Calculations on C16H4Cl4N4 (P-1) (at 0.5 GPa) with HSE06+D3 yield a longest distance from Cl to its first shell of neighbours of 1.703 Å and a change in volume of -4.401 %.
Calculations on W2Ru7Ni intermetallic (P3m1) with PBEsol yield a density of states within about 0.2 eV of the Fermi level of 0.901 states/eV per atom.
Calculations on YCu2Ni2In intermetallic (P-4m2) with r²SCAN yield a lattice constant a of 5.015 Å, a lattice constant c of 7.089 Å, a density of 8.349 g/cm³ and a mean distance to the nearest neighbour of 2.621 Å.
Calculations on In3GaAs3P (P4/mmm) with PBEsol yield a volume of 21.1 Å³ per atom.
In experiments on BaPt (P63/mmc), the volume is 30.01 Å³/atom (293 K, diffraction). Calculations on BaPt (P63/mmc) with PET-OMat-S (machine-learned potential) yield a volume of 31.6 Å³ per atom.
With PBE0-1/3, we obtain for Pb2LiCuS2F2 (P-4m2) (-2.4% biaxial strain in the (001) plane) a calculated band gap of 3.35 eV.
Calculations on the hafnium titanium vanadium telluride HfTiVTe6 (P3m1) ((0001) in-plane biaxial strain of -1.6%) with rev-vdW-DF2 yield a density of states within about 0.2 eV of the Fermi level of 0.574 states/eV per atom, a spin polarisation near the Fermi level of 31.80 %, a largest spin moment on one atom of 1.254 μB, an energy relative to the unstrained cell of 3.906 meV/atom and a mean in-plane stress, positive in tension of -1.496 GPa.
Calculations on the gallium aluminum phosphide Ga2Al3P5 (Cm) with r²SCAN yield a lattice constant a of 12.81 Å, a lattice constant b of 3.866 Å, a lattice constant c of 9.461 Å, a density of 3.056 g/cm³, a mean distance to the nearest neighbour of 2.365 Å and a β of the conventional cell of 119.5 °.
Calculations on CS2 (P42/mnm) with HSE06 (remark: doubtful) yield a mean electron effective mass of 1.05 electron masses.
Measurements on MnGeN2 (phase not stated) find an ordered moment of 4.8 μB (for Mn, 4.2 K). With r²SCAN, we obtain for MnGeN2 (R-3m) (remark: not the ground state) a density of states within about 0.4 eV of the Fermi level of 0.210 states/eV per atom and a largest spin moment on one atom of 2.861 μB.
Calculations on Te2SeSO8 (Cm) with r²SCAN yield a calculated smallest direct gap of 3.513 eV.
Calculations on TiWAl6 (C2/m) with rev-vdW-DF2 (remark: doubtful: it includes the strain energy of another functional's geometry) yield a formation energy of -0.30 eV per atom.
Calculations on Fe2I5Br (Cm) with r2SCAN+rVV10 yield a mean distance from the Fe site to its 6 nearest neighbours of 2.730 Å.
Calculations on Cs2Rb2AgAuP2 (C2) with HSE06 yield a volume of 33.8 Å³ per atom.
Calculations on C6H10F6N2Si (P2/c) (at 2 GPa) with DD-r2SCANH yield a calculated band gap of 7.44 eV.
With PBEsol, we obtain for Ta2Mo8AlNi intermetallic (P-1) a volume of 15.3 Å³ per atom.
With HSE06, we obtain for CaCu2Al (R-3m) a lowest optical phonon at the zone centre (negative if imaginary) of 111.8 cm⁻¹.
Calculations on H4MnO2Cl2 (C2/m) with PBEsol (remark: not the ground state) yield a calculated band gap of 1.50 eV.
Calculations on the hafnium tin oxide HfSnO4 (Pmn2_1) (+2% [001] uniaxial strain) with HSE06@PBE yield a calculated smallest direct gap of 4.082 eV.
Calculations on PbGe3SSe3 (Cm) (-0.75% [010] uniaxial strain) with r²SCAN yield an energy relative to the unstrained cell of 0.214 meV/atom and a uniaxial stress, positive in tension of -0.367 GPa.
With r²SCAN, we obtain for Ge3Si6C (Imm2) a density of 3.544 g/cm³, a mean distance to the nearest neighbour of 2.267 Å, a lattice constant a of 3.723 Å, a lattice constant b of 3.769 Å, a lattice constant c of 26.61 Å and a mean distance from the Ge site to its 4 nearest neighbours of 2.327 Å.
With rev-vdW-DF2, we obtain for silver cyanide (AgCN) (R3m) a mean electron effective mass of 0.62 electron masses.
Calculations on Ca4Ni4Al intermetallic (C2/m) ((010) in-plane biaxial strain of +1.5%) with r²SCAN yield a lattice constant a of 10.75 Å, a lattice constant b of 4.065 Å, a lattice constant c of 9.029 Å, a density of 3.740 g/cm³, a mean distance to the nearest neighbour of 2.596 Å and a shortest distance from Ni to its first shell of neighbours of 2.327 Å.
Calculations on rock-salt mercuric selenide (Fm-3m) (at 3 GPa) with HSE12s yield a density of states within about 0.2 eV of the Fermi level of 0.373 states/eV per atom and a mean Fermi velocity of 6.803 10⁵ m/s.